First-principles data

organosilicate glass (SiCOH) with one methyl group to three Si (modelled as Si30C10O55H30), reaction Si-CH3 + HCl → Si-Cl + CH4 of one molecule with one Si-CH3 bond, at one 1.84 Å bond picked for a low transition state, with the attacked Si bonded to 3 O and 1 C, and the leaving C to 3 H and 1 Si at angles of 111°, 111° and 111° to the bond; rev-vdW-DF2 on r2SCAN+rVV10 geometries (remark: barely checked against measurements; the glass is a bond-switching model; probably about 0.2 eV too low, to judge by coupled cluster on molecules); transition-state energy (relative to the free gas and the empty glass) 1.47 eV; activation barrier (from the molecule's lowest state beside the bond) 1.89 eV
LiRuGa$_2$ in Fm-3m; r2SCAN meta-GGA; lattice constant a 6.001 Å [experiment: a = 6.077 Å (diffraction)]